Calculated properties

Within HSE06, neutral O at an interstitial site (O(i)) in tetragonal Ca5Mg (space group #123) (24-atom supercell, Ca-rich conditions) (remark: doubtful: it includes the strain energy of another functional's geometry) is found to have a formation energy E_f of -5.31 eV.
Within r²SCAN, tetragonal HfTa2Si2 (space group #127) is found to have a DOS within ~0.4 eV of EF of 0.259 states/eV per atom.
Within PBE0, trigonal Zr2Sn2S5Se3 (space group #156) is found to have a theoretical widest band gap in the vicinity of the Fermi level of 1.954 eV and a theoretical HOMO-LUMO gap of 1.954 eV.
The (001) surface of HfZrCuSi4 (space group Cmcm) (7.3 Å film) was studied in MACE-MPA-0 (machine-learned potential), where its surface energy σ equals 1.83 J/m2.
The (100) surface of LaPd6Te2 (space group I4mm) (8.2 Å film) was studied in r2SCAN+SOC, where its DOS within ~0.2 eV of EF equals 0.550 states/eV per atom.
tetragonal FePt2(110) surface (space group #139) (9.6 Å slab) was studied in r²SCAN, where its DOS within ~0.2 eV of EF equals 0.686 states/eV per atom, its spin polarization near the Fermi level equals -45.03 % and its highest spin magnetic moment among all atomic sites equals 3.514 μ_B.
monoclinic Hf6CN5(100) surface (space group #12) (6.8 Å slab) was studied in PBEsol, where its DOS within ~0.2 eV of EF equals 0.251 states/eV per atom.
Within HSE06, the (001) surface of Cu4ZrS4 (space group I-42m) (5.3 Å film) is found to have an EA of 3.53 eV.
A (001) film of HfIn2 (about 13 Å thick, with Ga for the outermost In) was studied in PBEsol, where its DOS within ~0.2 eV of EF equals 0.430 states/eV per atom.
trigonal YInSe3 (space group #156) was studied in rVV10 (remark: without LO-TO splitting), where its highest Γ-point phonon frequency equals 227 cm⁻¹.
Within r²SCAN, a neutral Cu-site vacancy (V(Cu)) (site 1 of 3) in tetragonal Sr2Cu4Ga3Sn (space group #115) (30-atom host supercell, chemical potentials taken from the elemental phases) is found to have a formation energy E_f of 0.62 eV.
tetragonal Sc4PS4 (space group #87) was studied in PBEsol, where its DOS within ~0.2 eV of EF equals 0.258 states/eV per atom, its VRH shear modulus G equals 54.94 GPa, its polycrystalline Young's modulus (Hill) equals 134.6 GPa, its single-crystal elastic constant C11 equals 172.9 GPa, its single-crystal elastic constant C12 equals 27.67 GPa and its single-crystal elastic constant C13 equals 32.02 GPa.
Within HSE06, orthorhombic BaScAuTe3(110) surface (space group #63) (12.5 Å slab) (remark: doubtful: it includes the strain energy of another functional's geometry) is found to have a surface energy σ of 0.33 J/m2.
Within BEEF-vdW, a neutral C interstitial in TiTe (space group P4/nmm) (32-atom cell) is found to have a DOS within ~0.4 eV of EF of 0.786 states/eV per atom.
Within r²SCAN, orthorhombic ruthenium diboride is found to have a lattice parameter along the a axis of 2.873 angstrom, a unit-cell parameter b of 4.645 angstrom and a c-axis lattice parameter of 4.038 angstrom. Experiment gives it a = 2.867 Å (Quoted from Roof and Kempter, on the paper's own axes).
Within PBEsol, Cd substituting for Al (site 1 of 2) in Ga2AlP3 (space group Pm) (1 in 4) is found to have a substitution energy of 1.91 eV.
tetragonal Mn2IrCo2CuAl2 (space group #115) was studied in PET-OMat-S (machine-learned potential), where its V/N equals 12.5 Å^3/atom.
Within r2SCAN+SOC, tetragonal ordered W0.4Mo0.6(110) surface (space group #139) (6.7 Å slab) is found to have a DOS within ~0.2 eV of EF of 0.866 states/eV per atom.
The (110) surface of Ba5Ga (space group P4/mmm) (8.8 Å film) was studied in HSE06, where its electron work function equals 2.40 eV.
Within PBEsol, hexagonal LaIr3Pt2 (space group #191) is found to have a DOS within ~0.4 eV of EF of 0.825 states/eV per atom.
Within r²SCAN, orthorhombic Ag2CdGeS2Se2 (space group #42) is found to have a V/N of 24.7 Å^3/atom.
Within TASK, a neutral O interstitial in MgZn7O8 (space group C2/m) (48-atom cell) is found to have a theoretical widest band gap in the vicinity of the Fermi level of 2.820 eV and a theoretical HOMO-LUMO gap of 2.820 eV.
Within vdW-DF, orthorhombic PdNi3B2 (space group #42) (remark: doubtful: it includes the strain energy of another functional's geometry) is found to have a formation enthalpy of -0.07 eV atom⁻¹.
tetragonal Y3Lu3Ru4Ni2 (space group #139) was studied in r²SCAN, where its bulk modulus B equals 115 GPa.